Calculated properties

ScGaO3 in Cm was studied in DFT-PBE, where its crystallographic density Dx equals 4.654 g/cm3, its average nearest-neighbor distance ⟨dNN⟩ equals 1.962 Å, its length of lattice vector a equals 12.01 Å, its unit-cell parameter b equals 3.130 Å, its length of lattice vector c equals 6.448 Å and its conventional unit cell angle β equals 106.6 °.

LiYCu4 in F-43m, #216 was studied in DFT-PBE, where its formation energy from the elements equals -0.20 eV per atom.

AgAuNi2O4 in P63/mmc was studied in PBE+U, where its length of lattice vector a equals 3.018 Å and its length of lattice vector c equals 24.35 Å.

A freestanding sheet of MgCl2 (in the MgBr2 lattice) was studied in PET-OMat-S+D3(BJ) (machine-learned potential) (remark: without LO-TO splitting), where its highest optical phonon frequency at Γ equals 340 cm^-1.

InGa2Al2N5 in R3m (-2.4% biaxial strain in the (11-20) plane) was studied in PET-OMat-S (machine-learned potential), where its V/N equals 11.7 Å³ per atom.

GaAlPSb in I212121 (+3.6% shear strain between [100] and [001]) was studied in DFT-PBE, where its CBM effective mass equals 0.09 m0.

TaW2MoN4 in P-3m1, #164 (-2.4% biaxial strain parallel to (0001)) was studied in DFT-PBEsol, where its V/N equals 9.7 Å³ per atom.

MgHfZr2 in Pmm2, #25 (at p = 2 GPa) was studied in DFT-PBEsol, where its V/N equals 21.4 Å³ per atom.

MnPtAs in F-43m, #216 (magnetic moments reversed on every other (001) plane) was studied in DFT-PBE, where its calculated energy gap equals 0.00 eV.

Within PET-OMAD-S (machine-learned potential), ordered K0.5Li0.5HS in P-4m2, #115 (at p = 12 GPa) (remark: without LO-TO splitting) is found to have a highest optical phonon frequency at Γ of 2398 cm^-1.

ordered SrHf0.5Ti0.5O3 in I4/m, #87 was studied in DFT-PBE (remark: without LO-TO splitting), where its highest optical phonon frequency at Γ equals 796 cm^-1.

hexagonal FeGe in P6/mmm, #191 (FM ordering) was studied in DFT-PBE, where its length of lattice vector a equals 4.960 Å, its length of lattice vector c equals 4.051 Å, its crystallographic density Dx equals 7.415 g/cm3 and its average nearest-neighbor distance ⟨dNN⟩ equals 2.480 Å. Experiment gives FeGe (B35 (CoSn-type) kagome, above CDW transition, P6/mmm) a = 4.983, c = 4.049 Å (single crystal, 150 K, synchrotron single-crystal XRD).

Within DFT-PBE, ordered Ga0.5Al0.5P in P-4m2, #115 (+2% biaxial strain parallel to (001)) is found to have a static dielectric constant κ of 12.0.

monoclinic HfO2 in P21/c (at 2.5 GPa) was studied in DFT-PBEsol (remark: doubtful), where its reciprocal of the direction-averaged inverse hole effective mass equals 3.050 m0.

Sr2BiTaO6 in R-3 (+3% biaxial strain in the (0001) plane, other dimensions held) was studied in DFT-PBEsol, where its ΔE vs. the undeformed cell equals 25.51 meV atom⁻¹ and its average in-plane stress (tensile positive) equals 8.876 GPa.

Within HSE06@PBE, orthorhombic tridymite (SiO2) in C2221, #20 is found to have a calculated energy gap of 7.34 eV. When SiO2 (phase not stated) is measured, the band gap is 9.0 eV (300 K).